kalsilite (KAlSiO4) (P63): theory against experiment

Density. Measurements give 2.61 g/cm³ (kalsilite) and 2.621 g/cm³ (kalsilite, X-ray). Calculations give 2.64 g/cm³ with r2SCAN0, 2.588 g/cm³ with PBEsol, 2.61 g/cm³ with r²SCAN, 2.58 g/cm³ with HSE06, 2.65 g/cm³ with r2SCAN+rVV10 and 2.503 g/cm³ with PBE.

Lattice constant c. In the lab it is 8.703 Å (kalsilite, hexagonal) and 8.657 Å (kalsilite, natural mineral, 2.1% Na2O, 1.6% Fe2O3). Calculations give 8.78 Å with r²SCAN, 8.807 Å with PBEsol and 8.86 Å with PBE.

Volume. Measurements give 14.32 Å³/atom (diffraction) and 14.35 Å³/atom (diffraction). Calculations give 14.97 Å³/atom with PET-OMat-S (machine-learned potential), 14.46 Å³/atom with PET-OMAD-S (machine-learned potential), 14.29 Å³/atom with SCAN, 14.18 Å³/atom with r2SCAN+rVV10, 14.97 Å³/atom with PBE, 14.5 Å³/atom with PBEsol, 14.39 Å³/atom with r²SCAN, 14.99 Å³/atom with SevenNet-l3i5 (machine-learned potential), 14.2 Å³/atom with r2SCAN0 and 14.57 Å³/atom with HSE06.

Lattice constant a. In the lab it is 5.16 Å (kalsilite, hexagonal), 5.161 Å (diffraction), 5.141 Å (kalsilite, natural mineral, 2.1% Na2O, 1.6% Fe2O3) and 5.16 Å (kalsilite). Calculations give 5.158 Å with PBEsol, 5.151 Å with r²SCAN and 5.229 Å with PBE.

Bulk modulus. Experiment gives 58.6 GPa (powder, synchrotron X-ray diffraction to 6.1 GPa at room temperature). Calculations give 65 GPa with r²SCAN.

Formation energy. Experiment gives -2114.5 kJ/mol, or -3.1308 eV/atom (formation enthalpy, kalsilite, 298 K). Calculations give -3.055 eV/atom with r2SCAN+rVV10, -2.8 eV/atom with SevenNet-l3i5 (machine-learned potential), -2.896 eV/atom with HSE06, -2.8 eV/atom with PBE, -3.104 eV/atom with SCAN, -2.858 eV/atom with PBEsol, -3.082 eV/atom with r2SCAN0 and -3.024 eV/atom with r²SCAN.